ordered Mg₀.₅Zn₀.₅Al₂O₄ (F-43m), ε_biax = +1.5% in the (111) plane by HSE06@PBE -> theoretical band gap 6.1 eV
BaPbHf₂O₆ (Cm) by PBEsol (remark: doubtful: it relaxed to a cell whose proportions differ from the given one's by over 8%) -> theoretical band gap 3.7 eV
CsAsF₆ (R-3) by HSE06@PBE -> theoretical band gap 8.3 eV
tetragonal BiOCl (P4/nmm), +4.5% uniaxial strain along [110] by HSE06@PBE -> theoretical band gap 3.5 eV [lab value: BiOCl (P4/nmm): optical gap 3.36 eV (at an unstated temperature, by diffuse reflectance, on a powder of 21 nm crystallites)]
SiGe5N8 (Pm) by HSE06 -> theoretical band gap 4.1 eV
Mg₂ZrSiO₆ (Pmm2) by LDA -> theoretical band gap 2.3 eV
Pb₃SnTi₂O₉ (P4/mmm) by HSE06 -> theoretical band gap 2.9 eV
BaSc₂ZrS₄ (C2/m), +1.5% (001) biaxial strain, out-of-plane dimension fixed by PBEsol -> theoretical band gap 0.0 eV
Ag₃SBr (R32) by HSE06 -> theoretical band gap 1.1 eV [lab value: Ag3SBr (cubic anti-perovskite, Pm-3m): band gap 0.97 eV (film, photothermal deflection spectroscopy)]
In₂B₂AsSb₃ (Imm2), at a pressure of 0.5 GPa by PBE -> theoretical band gap 0.0 eV
Ni₂AgSn (Fm-3m), constrained to the Ni₂PdSn lattice by r2SCAN -> theoretical band gap 0.0 eV
LaAuO2 (R-3m), on the lattice of LaAgO2 by PBE -> theoretical band gap 3.0 eV
MnFePd₂ (Pmmm) by PBE (remark: not the ground state) -> theoretical band gap 0.0 eV
FeMoPBi (P3m1) by PBEsol -> theoretical band gap 0.0 eV
ordered Y₂Mg₀.₅Zn₀.₅Se₄ (F-43m), at a pressure of 2 GPa by PBE -> theoretical band gap 0.7 eV
defect chalcopyrite CdIn₂Te₄, +1.6% [001] uniaxial strain, lateral dimensions fixed by HSE06 -> theoretical band gap 1.5 eV [lab value: unstrained CdIn2Te4 (I-4): band gap 1.15 eV (indirect)]
ZrSnSe4, sheet, -1.6% biaxial strain in its plane by r2SCAN -> theoretical band gap 0.0 eV
YTaO₄ (P2₁/c) by MS2 -> theoretical band gap 2.9 eV [lab value: YTaO4 (phase not stated): optical gap 5.0 eV (luminescence excitation spectrum)]
ordered Hf₀.₇₅Zr₀.₂₅O₂ (I-42m) by GLLB-SC -> theoretical band gap 7.6 eV
ordered PbS₀.₅Se₀.₅ (C2/m) by LDA (remark: doubtful: the gap is so narrow that the bands may be crossed or inverted) -> theoretical band gap 0.0 eV [lab value: PbS0.5Se0.5 (alloy, Fm-3m): band gap 0.33 eV (300 K)]
HfSiC2 (P63mc), P3m1 order with 50% unlike pairs by HSE06@PBE -> theoretical band gap 1.9 eV
GeBi4Te7 (P-3m1) by LDA -> theoretical band gap 0.3 eV [lab value: band gap 0.21 eV (electrical resistivity)]
GeHf₅N₈ (I-4) by TPSS -> theoretical band gap 1.8 eV
Cu₃In₂ScO₆ (C2/m) by PBE -> theoretical band gap 1.1 eV